DFT results

zinc pyroarsenate (space group C2/m), at 15 GPa / PET-OMat-S (machine-learned potential) / volume: 11.1 Å³ per atom [expt.: Zn2As2O7 (C2/c) at ambient pressure: volume 12.13 Å³/atom (240 K, diffraction)]
TaNbPd4 (space group Pmmm) / PET-OMAD-S (machine-learned potential) / volume: 15.3 Å³ per atom
SnCdCu₂Te₂S₂ (space group Fmm2) / r2SCAN / theoretical density: 5.523 g/cc / mean nearest-neighbour distance: 2.451 Å / a: 8.355 Å / lattice parameter b: 8.376 Å / lattice parameter c: 11.64 Å / average distance between Te and its 4 nearest neighbours: 2.679 Å
NbS (space group P-6m2) / MACE-MPA-0 (machine-learned potential) / lowest zone-centre optic mode frequency (negative when imaginary): 229.5 cm⁻¹
IrPrSi (space group P4/nmm) / r2SCAN (remark: doubtful: it relaxed to a cell whose proportions differ from the given one's by over 8%) / volume: 21.2 Å³ per atom
SnZnZr (space group P6₃/mmc) / LAK / volume: 20.5 Å³ per atom
VZr₂CN (space group C2) / r2SCAN+SOC / electronic DOS in a window of about ±0.2 eV centered on the Fermi energy: 0.423 states/eV per atom
AuPd₂La (space group R3̄m) / BEEF-vdW / formation energy: -0.71 eV/atom
ordered Mo₀.₅W₂.₅Co (space group P4̄m2) / HSE12s / theoretical electronic band gap: 0.00 eV
wurtzite CdTe (space group P63mc), +1% uniaxial strain along [0001] / optB88-vdW (remark: without LO-TO splitting) / highest-frequency Γ mode without LO–TO splitting: 138 cm⁻¹ [expt.: unstrained CdTe (F-43m): highest zone-centre phonon 141 cm⁻¹ (Raman scattering)]
Cu₃V (space group Pm3̄m) / MACE-MPA-0 (machine-learned potential) / formation energy: 0.23 eV/atom
Sn₂HgMgP₄ (space group I4̄), -1.6% [001] uniaxial strain / vdW-DF-cx / theoretical lowest direct band-gap energy E_dir: 0.494 eV
Cd₃CaF₄Cl₄ (space group Pm) / rVV10 / bulk modulus K: 31 GPa
Au₂RbPTe₄ (space group I222) / r2SCAN / theoretical electronic band gap: 0.63 eV
Ru₂Si (space group Fm3̄m), at 12 GPa / LDA (remark: without LO-TO splitting) / highest-frequency Γ mode without LO–TO splitting: 445 cm⁻¹
germanium monohydride (space group R3̄m), fixed SiH cell / LDA / theoretical electronic band gap: 1.41 eV